r2SCAN predicts that orthorhombic PtGaAl (space group Cmm2) has an average volume per atom of 16.9 Å³/atom.

r2SCAN predicts that tetragonal Rb2CoH5 (space group P4/mmm) has an average volume per atom of 16.1 Å³/atom.

PBE gives tetragonal CsFe2F7 (space group P4/mmm) an average volume per atom of 16.5 Å³/atom.

r2SCAN+rVV10 predicts that KC8Br (space group Pmmm) has an average volume per atom of 14.4 Å³/atom.

r2SCAN predicts that half-Heusler lithium zinc arsenide (space group F-43m) has an average volume per atom of 17.2 Å³/atom.

As measured, Mg3(BO3)F3 (P63/m) has a volume of 10.41 Å³/atom (diffraction). r2SCAN+rVV10 predicts that fluoborite (Mg3(BO3)F3) has an average volume per atom of 10.3 Å³/atom.

r2SCAN+rVV10 gives tetragonal RaSrI4 (space group P4/mmm) an average volume per atom of 46.0 Å³/atom.

Experimentally, LiMnO2 (Pmmn) has a volume of 9.24 Å³/atom (diffraction). r2SCAN+U predicts that monoclinic lithium manganese(III) oxide (space group P21/c) has an average volume per atom of 8.9 Å³/atom.